DFT results

With DD-r2SCANH+SOC, we obtain for Rb2Li2TeSe in Imma (+1% uniaxial strain along [001]) a calculated smallest valence-to-conduction band gap at the same k-point of 3.885 eV.

With PBEsol, we obtain for RhAsSe in P2_13 (pressure: 10 GPa) a calculated smallest valence-to-conduction band gap at the same k-point of 1.394 eV.

Calculations on CaGeSeO6 in P312 with SevenNet-0 (machine-learned potential) yield a compression modulus of 109 GPa.

With HSE06, we obtain for Ir3SnPb2 intermetallic in R32 an enthalpy of formation of 0.00 eV per atom.

Calculations on Ge2S3 in R-3 with rVV10 (remark: without LO-TO splitting) yield a highest phonon wavenumber at q = 0 (without LO–TO splitting) of 274 cm⁻¹.

With HSEsol, we obtain for ordered Mg0.4Hg0.2Zn0.4Se in R3m a calculated smallest valence-to-conduction band gap at the same k-point of 1.367 eV.

Calculations on magnesium cadmium zinc oxide (MgCdZn4O6) in P3m1 with r2SCAN yield a cell length a of 3.284 Å, a lattice parameter c of 16.03 Å, a mass per unit volume of 5.481 g/cm3 and an average nearest-neighbour interatomic distance of 1.982 Å.

With DD-r2SCANH, we obtain for 2H-SiC in P6_3mc a calculated band-gap energy of 3.53 eV. When SiC (P63mc) is measured, the band gap is 3.3 eV (2H, 298 K, indirect, approximate).

Calculations on NbNi4Al5 intermetallic in P4/mmm with r2SCAN yield a ρph(300 K) in the ab plane of 10.79 micro-ohm cm, a 300 K lattice-scattering resistivity along c of 15.74 micro-ohm cm, a λ of 0.242 and a mean free path of electrons at 300 K of 12.27 nm.

With PBEsol, we obtain for alpha-Ta2C in P-3m1 (+0.8% (11-20) biaxial strain) an atomic volume of 13.8 A^3/atom. In the lab, unstrained Ta2C (P-3m1) shows a volume of 13.77 Å³/atom (293 K, diffraction).

Calculations on ZnCuP2O7 in P1 with PBEsol+U yield a highest spin magnetic moment among all atomic sites of 0.759 μ_B.

With PBEsol, we obtain for ordered MnAl1.5In0.5 in Fmmm a net magnetization of 0.42 Bohr magnetons per atom.